Computed values

rhombohedral InIr3S6 in R3 by r2SCAN => magnetic moment per atom 0.00 μB per atom
trigonal CdF6KLu in P-3 by r2SCAN => mean atomic volume 13.5 Å³/atom
tetragonal MnNbO6Sr2 in I4/m by r2SCAN+U => minimum of the donor d character at the valence band edge and the acceptor d character at the conduction band edge 15 %
trigonal PaPtSi in P-3m1 by r2SCAN => bulk modulus B0 168 GPa
hexagonal HgMo3Te3 in P63/m by derived from a Pourbaix diagram (r2SCAN, with tabulated energies of ions and oxides) => maximum aqueous decomposition free energy per molybdenum atom between −0.2 and 0.2 V at pH 0 1.46 eV
tetragonal CLiLu in P4/nmm by r2SCAN => density ρ 8.43 g cm⁻³, E_coh per atom 4.65 eV per atom, electronic density of states at the Fermi level N(EF) 0.068 per eV per atom
orthorhombic HNaO in Pbcm, pH: 7 by a Pourbaix diagram (r2SCAN+rVV10, with tabulated energies of ions and oxides) => ΔG_pbx (pH 7, 1.23 V) 0.39 eV per atom, mole fraction of constituent elements other than O and H leached or evolved as gas at 1.23 V, pH 7 100 %, V(O-containing solid products)/V(parent) at pH 7, E = 1.23 V 0.0
orthorhombic B4LuRe in Cmmm by r2SCAN => density ρ 11.18 g cm⁻³, energy relative to the most stable decomposition products 37 meV atom⁻¹, E_coh per atom 6.74 eV per atom, electronic density of states at the Fermi level N(EF) 0.30 per eV per atom